First-principles data

## monoclinic Ga6P5Sb (space group Cm, monoclinic)
DFT-HSE06 results
V/N: 22 Å³ per atom

## 2H-NbS2 (space group P63/mmc), Ga substituting for Nb, 1 in 8
r2SCAN-L results
remark: doubtful: the cells may differ in a second way, such as a distortion that only some of them made, so their differences needn't come from the stated change
average DOS within approximately ±0.4 eV of the Fermi level: 0.575 states/eV per atom

## monoclinic Sr3STeSe (space group P2/m, monoclinic)
SevenNet-0 (machine-learned potential) results
Debye temperature derived from elastic moduli: 226.6 K

## rhombohedral BaLa3 (11-20) (space group R-3m, rhombohedral), 11.2 Å thick layer
AM05 results
average DOS within approximately ±0.2 eV of the Fermi level: 1.717 states/eV per atom

## triclinic AuBi2F12 (space group P-1, triclinic)
optB88-vdW results
average DOS within approximately ±0.4 eV of the Fermi level: 0.224 states/eV per atom

## trigonal MgCuAs (space group P3m1, trigonal), neutral point defect V_{Cu} (7-fold site), 54-atom supercell
DFT-r2SCAN results
remark: doubtful: the average over energy may be far from the value at the Fermi level itself, and can even change the other way
average DOS within approximately ±0.4 eV of the Fermi level: 0.070 states/eV per atom

## tetragonal MgTaNi2 (110) (space group P4/mmm, tetragonal), 6.5 Å thick layer
DFT-r2SCAN results
WF: 4.2 eV

## orthorhombic Sr3TaN3 (space group Cmcm, orthorhombic)
evGW@r2SCAN results
theoretical band gap: 2.1 eV

## rhombohedral Nb2Mo2O11 (space group R-3m, rhombohedral)
rVV10 results
C33: 34.64 GPa
C44: 21.38 GPa
isotropic Poisson ratio (VRH): 0.271

## tetragonal PtNi3 (space group I4/mmm, tetragonal)
optB88-vdW results
magnetization M: 0.6 Bohr magnetons per atom
expt.: Ni0.75Pt0.25 (alloy): saturation moment per atom 0.44 μB

## hexagonal ZrPo (space group P63/mmc, hexagonal)
PET-MAD-S 1.6 (machine-learned potential) results
V/N: 26 Å³ per atom
expt.: volume 24.30 Å³/atom (diffraction)

## Po2Bi2S (space group R-3m), sheet, 1 layer
PET-MAD-S 1.6+D3(BJ) (machine-learned potential) results
cleavage energy: 0.4 J/m²

## tetragonal SrH4N2 (space group I41/amd, tetragonal)
DFT-PBEsol results
theoretical band gap: 2.2 eV

## In5AlN5As (space group P1), neutral O interstitial, 24-atom cell, from the pure elements
DFT-PBEsol results
energy of formation: -0.5 eV

## NaCl-type ScS, point defect Cu_{Sc}, 1/16 substitution
AM05 results
average DOS within approximately ±0.4 eV of the Fermi level: 0.509 states/eV per atom

## orthorhombic GaAlNAs (110) (space group P2221, orthorhombic), 3.6 Å thick layer
HSEsol results
remark: doubtful: this k-mesh is coarse for a metal
E_vac − E_CBM: 3.1 eV

## monoclinic Ag3P11 (space group Cm, monoclinic), point defect Pb_{P} (site 5 of 7), 1/22 substitution
r2SCAN+rVV10 results
remark: doubtful: it includes the strain energy of another functional's geometry
substitutional energy: 1.0 eV

## AlB3PSbAs2 (space group Cm)
optPBE-vdW results
remark: doubtful: it includes the strain energy of another functional's geometry
ΔH_f: 0.1 eV atom⁻¹

## MgCdZn4O6 (space group Pm)
AK13 results
theoretical largest eigenvalue gap in the neighborhood of the Fermi level: 1.853 eV
theoretical electronic gap between occupied and empty levels: 1.853 eV

## rhombohedral BaSiF6 (space group R-3m, rhombohedral)
DFT-r2SCAN results
theoretical min. direct gap: 8.793 eV

## Co2Sb3 (space group R-3c)
DFT-HSE06 results
average DOS within approximately ±0.2 eV of the Fermi level: 0.490 states/eV per atom

## tetragonal ordered Zr0.8Ti0.2N (space group I4/m, tetragonal)
DFT-HSE06 results
theoretical band gap: 0.0 eV

## triclinic SnGe5 (space group P1, triclinic), point defect Sb_{Sn} (site 2 of 2), 1/6 substitution
DFT-HSE06 results
substitutional energy: 0.7 eV

## orthorhombic Rb2RhCo2S4 (110) (space group Fmmm, orthorhombic), 7.4 Å thick layer
HISS results
theoretical band gap: 0.9 eV